DFT results

We ran HSE06@PBE on a neutral native cadmium interstitial in ordered Cd₀.₅Zn₀.₅GeO₃ (space group R3, No. 146) (40-atom cell) and found that its theoretical widest DOS gap near the Fermi level EF is 2.458 eV and its theoretical electronic gap between occupied and empty levels is 1.177 eV. We ran PBEsol on F substituting for O (next to 1 In) in Ba3In2O6 (space group I4/mmm) (8.33% F) (remark: doubtful) and found that its theoretical widest DOS gap near the Fermi level EF is 0.632 eV. As measured, undoped Ba3In2O6 (tetragonal, I4/mmm) has a band gap of 2.8 eV (powder). When a neutral Te vacancy (site 1 of 5) in Cd4ZnTe5 (space group Cm) (30-atom cell) is calculated with HSE06@PBE, the theoretical widest DOS gap near the Fermi level EF is 1.385 eV and the theoretical electronic gap between occupied and empty levels is 1.385 eV. In experiments on Cd0.8Zn0.2Te (alloy, F-43m), the optical gap is 1.57 eV (300 K, transmission cut-on energy, optical transmission). We ran PBEsol on a neutral C vacancy (site 5 of 6) in TiSi5C6 (space group P3m1) (48-atom cell) and found that its theoretical widest DOS gap near the Fermi level EF is 0.698 eV and its theoretical electronic gap between occupied and empty levels is 0.000 eV. We ran r²SCAN on ordered ZnSi₀.₅Ge₀.₅As₂ (space group I4̄, No. 82) and found that its theoretical widest DOS gap near the Fermi level EF is 0.988 eV and its theoretical electronic gap between occupied and empty levels is 0.988 eV. When a neutral missing scandium atom (site 1 of 3) in YSc₅N₆ (space group C2/m, No. 12) (24-atom cell) is calculated with PBE, the theoretical widest DOS gap near the Fermi level EF is 0.598 eV and the theoretical electronic gap between occupied and empty levels is 0.000 eV. When a neutral Mn vacancy in rutile MnF2 (space group P42/mnm) (24-atom cell) is calculated with r²SCAN (remark: doubtful: the moment doesn't fit the electron count, so bands are partly filled on this k-mesh), the theoretical widest DOS gap near the Fermi level EF is 1.581 eV and the theoretical electronic gap between occupied and empty levels is 0.000 eV. In the lab, undoped MnF2 (rutile, P42/mnm) shows a band gap of 9.0 eV. When a substitutional germanium impurity at the indium site (site 3 of 3) in ordered In₁.₅Al₀.₅O₃ (space group R3, No. 146) (8.33% Ge) is calculated with PBEsol+D3(BJ), the theoretical widest DOS gap near the Fermi level EF is 1.553 eV and the theoretical electronic gap between occupied and empty levels is 0.000 eV. When ordered Sc₀.₅In₀.₅N (space group P4/mmm, No. 123) is calculated with r²SCAN, the theoretical widest DOS gap near the Fermi level EF is 1.010 eV and the theoretical electronic gap between occupied and empty levels is 1.010 eV. We ran HSE06 on a substitutional strontium impurity at the potassium site in bütschliite K₂CaC₂O₆ (1 in 8) and found that its theoretical widest DOS gap near the Fermi level EF is 4.775 eV, its theoretical electronic gap between occupied and empty levels is 0.674 eV, its net spin magnetization integrated over the cell is 1 Bohr magnetons and its maximum local spin moment is 0.052 Bohr magnetons. When ZrSn₃S₈ (space group R3̄m, No. 166) is calculated with LAK, the theoretical widest DOS gap near the Fermi level EF is 1.285 eV and the theoretical electronic gap between occupied and empty levels is 1.285 eV. We ran PBE on a neutral O vacancy (site 3 of 4) in Mg5ZnO6 (space group P2/m) (24-atom cell) and found that its theoretical widest DOS gap near the Fermi level EF is 2.199 eV and its theoretical electronic gap between occupied and empty levels is 2.199 eV. We ran RPBE+D3 on Cd₅HgS₂Se₄ (space group P3m1, No. 156) and found that its theoretical widest DOS gap near the Fermi level EF is 0.379 eV and its theoretical electronic gap between occupied and empty levels is 0.379 eV. We ran HSE06@PBE on 2H-MoS₂ (under +0.75% of biaxial strain in the (0001) plane) and found that its theoretical widest DOS gap near the Fermi level EF is 1.266 eV and its theoretical electronic gap between occupied and empty levels is 1.266 eV. When InGa2Al3N6 (space group P3m1) is calculated with HSE06@PBE, the theoretical widest DOS gap near the Fermi level EF is 2.181 eV and the theoretical electronic gap between occupied and empty levels is 2.181 eV. We ran r2SCAN+D3(BJ) on wolframite-type InTaO₄ and found that its theoretical widest DOS gap near the Fermi level EF is 4.314 eV and its theoretical electronic gap between occupied and empty levels is 4.314 eV.